DFT results

tetragonal Ba16Hf7RuO32 (#123) by PBE0 → ΔE_f -3.12 eV per atom
rhombohedral HfZrCN (#160) by r²SCAN+rVV10 → ΔE_f -1.60 eV per atom
rhombohedral Sc16O15 (#166) by r²SCAN+rVV10 → ΔE_f -3.10 eV per atom
LaCoO3 (C2/c) by hybrid DFT (HSE06) → ΔE_f -2.46 eV per atom [lab value: LaCoO3 (R-3c): formation enthalpy = -1232 kJ/mol, or -2.554 eV/atom (powder, 298.15 K, acid solution calorimetry)]